* Sc2O2Se [P6_3/mmc]: r2SCAN enthalpy of formation -3.23 eV/atom
* AgSn3P4 [Pm-3m]: PBEsol enthalpy of formation 0.04 eV/atom
* Zr3TcOs2 [Immm]: r2SCAN enthalpy of formation -0.59 eV/atom
* Ba(SCN)2 [Pnnm]: PBEsol enthalpy of formation -0.43 eV/atom
* LiTiIn2 [Cmmm]: r2SCAN enthalpy of formation -0.31 eV/atom
* LiIn2PS2 [I-4m2]: r2SCAN+rVV10 enthalpy of formation -0.85 eV/atom
* YThP2 [R-3m]: r2SCAN enthalpy of formation -1.81 eV/atom
* Nb5N7 [Immm]: r2SCAN enthalpy of formation -1.10 eV/atom
* ordered LuW0.5Mo0.5N3 [Pc]: r2SCAN+rVV10 enthalpy of formation -1.17 eV/atom
* WMo2Se2S4 [P3m1]: r2SCAN+D4 enthalpy of formation -0.86 eV/atom
* LiCaCd [Pnma]: r2SCAN enthalpy of formation -0.24 eV/atom
* MgPdCd [P4/nmm]: PBEsol enthalpy of formation -0.34 eV/atom
* LiHg3 [P63/mmc]: r2SCAN enthalpy of formation -0.21 eV/atom; vs experiment: formation enthalpy -112.1 kJ/mol (291 K, thermochemical data quoted from Bichowsky and Rossini)
* NiAs-type ZrTe: r2SCAN+rVV10 enthalpy of formation -0.99 eV/atom
* NiSnSe [Pca2_1]: r2SCAN enthalpy of formation -0.35 eV/atom
* Sc3Ni3Ga3H2 [P-62m]: r2SCAN enthalpy of formation -0.67 eV/atom
* PbSn5N8 [F-43m]: HSE06 enthalpy of formation 0.36 eV/atom
* Tl3PO4 [P6_3]: r2SCAN+rVV10 enthalpy of formation -1.70 eV/atom
* RuSi3As3 [Cm]: r2SCAN enthalpy of formation -0.17 eV/atom
* Lu5NiPb3 [P63/mcm]: r2SCAN enthalpy of formation -0.55 eV/atom
* MgSeO4 [Cmcm]: r2SCAN enthalpy of formation -1.57 eV/atom; vs experiment: MgSeO4 (phase not stated): formation enthalpy -968.51 kJ/mol (298 K)
* UMn3B2 [P6/mmm]: r2SCAN enthalpy of formation -0.30 eV/atom
* AgAlTe2 [I-42d]: PBE0 enthalpy of formation -0.52 eV/atom
* Tl2DyCuSe3 [R3m]: r2SCAN enthalpy of formation -1.06 eV/atom
* BaPbO2 [C2/c]: r2SCAN enthalpy of formation -2.04 eV/atom
* PbTe [P6_3/mmc]: r2SCAN+rVV10 enthalpy of formation -0.45 eV/atom; vs experiment: PbTe (altaite, Fm-3m): formation enthalpy -16.7 kcal/mol, or -0.362 eV/atom
* Se2Cl2 [Pcca]: r2SCAN+D4 enthalpy of formation -0.27 eV/atom
* Ti4RhN2 [I4/mmm]: r2SCAN enthalpy of formation -1.39 eV/atom
* LaSiBi [Cmcm]: r2SCAN+rVV10 enthalpy of formation -0.73 eV/atom
* Tl2(BH4)Br [R3m]: r2SCAN+rVV10 enthalpy of formation -0.27 eV/atom
* CsPbF3 [Cm]: PBEsol enthalpy of formation -2.43 eV/atom
* Tm2Cd4Zn3 [C2/m]: r2SCAN enthalpy of formation -0.31 eV/atom